Calculated properties

PBE+D3(BJ) gives InGaS2 [P-6m2] a B_0 of 32 GPa.

MACE-MPA-0 (machine-learned potential) predicts that FeSi-type RuSi [P213] has a B_0 of 195 GPa.

DFT (PBEsol) predicts that B₂AlAsSb₂ [P3m1] has a B_0 of 89 GPa.

PET-OMat-S (machine-learned potential) gives Ti₇CN₆ [R-3m] a B_0 of 270 GPa.

MACE-MPA-0 (machine-learned potential) predicts that FePdNi [Imm2] has a B_0 of 172 GPa.

SevenNet-0 (machine-learned potential) predicts that Be₄CdS₅ [I-4m2] has a B_0 of 80 GPa.

r2SCAN meta-GGA gives TcO₃ (technetium trioxide) [Pm-3m] a B_0 of 236 GPa.

PET-OMat-S (machine-learned potential) gives Mn₃CoPdNi [P4mm] a B_0 of 160 GPa.

r2SCAN meta-GGA gives Hg₅S₃Se₂ [I-4m2] a B_0 of 55 GPa.

Experiment gives unstrained CsPbI3 (Pnma) a bulk modulus of 14 GPa (powder, synchrotron XRD in a diamond anvil cell). DFT (PBEsol) predicts that CsPbI₃ (cesium lead iodide) [Pm-3m] (lattice fixed to that of CsPbBr₃) has a B_0 of 39 GPa.

DFT-LDA gives Zn₆WO₈ [Fm-3m] a B_0 of 136 GPa.

When MgSe (Fm-3m) is measured, the bulk modulus is 62.8 GPa (powder, energy-dispersive X-ray diffraction under pressure). MACE-MPA-0+D3(BJ) (machine-learned potential) predicts that zinc-blende magnesium selenide has a B_0 of 53 GPa.

PET-OMat-S (machine-learned potential) predicts that In₂Ga₂AlP₅ [R3m] has a B_0 of 68 GPa.

When TlSe (TlSe type (TlSe I), I4/mcm) is measured, the bulk modulus is 26.8 GPa (polycrystal, 298 K, high-pressure X-ray diffraction). DFT (PBE) predicts that TlSe (thallium monoselenide) [F-43m] has a B_0 of 26 GPa.

MACE-MPA-0 (machine-learned potential) gives MgCdZn₂O₄ [Cm] a B_0 of 106 GPa.

WC gives SrSe₂ [I4/mcm] (lattice fixed to that of SrS₂) a B_0 of 91 GPa.

SevenNet-0 (machine-learned potential) gives CrTiC₂ [R-3m] a B_0 of 269 GPa.

PET-OMat-S+D3(BJ) (machine-learned potential) gives Sb₄STe₅ [Pm] a B_0 of 35 GPa.

MACE-MPA-0+D3(BJ) (machine-learned potential) predicts that Sn₂PbSiO₈ [C2] has a B_0 of 101 GPa.

PET-OMat-S (machine-learned potential) predicts that Ge4Sn [I-4m2] has a B_0 of 51 GPa.

DFT (PBEsol) gives WSi [Cmmm] a B_0 of 236 GPa.

PET-OMat-S (machine-learned potential) gives CrZrCN [R3m] (remark: not the ground state) a B_0 of 232 GPa.

Experimentally, NbN (Fm-3m) has a bulk modulus of 348 GPa. DFT (PBE) predicts that NbN (niobium nitride) [Fm-3m] has a B_0 of 310 GPa.

DFT (PBEsol) gives WMoO₆ [P2₁/m] a B_0 of 155 GPa.

SevenNet-l3i5 (machine-learned potential) gives KBe₂BO₃H₂ [R32] a B_0 of 58 GPa.

SevenNet-0 (machine-learned potential) predicts that HfSnSi2O8 [Immm] has a B_0 of 245 GPa.

In the lab, SrZrO3 (Pnma) shows a bulk modulus of 157 GPa (powder, quoted from McKnight et al. and Knight and Bull). WC predicts that cubic perovskite strontium zirconate has a B_0 of 164 GPa.

PET-OMAD-S (machine-learned potential) predicts that Cu7Ga [P2/m] has a B_0 of 140 GPa.

DFT (PBEsol) predicts that NbMoSi₄ [Cmmm] (lattice fixed to that of CoMoSi₄) has a B_0 of 289 GPa.

DFT (PBEsol) predicts that Hg₃SSeTe [P3m1] has a B_0 of 49 GPa.

DFT (PBEsol) gives Na₂TaNbO₆ [P4/mmm] a B_0 of 201 GPa.

DFT (PBEsol) predicts that WMo₂N₃ [C2/m] has a B_0 of 392 GPa.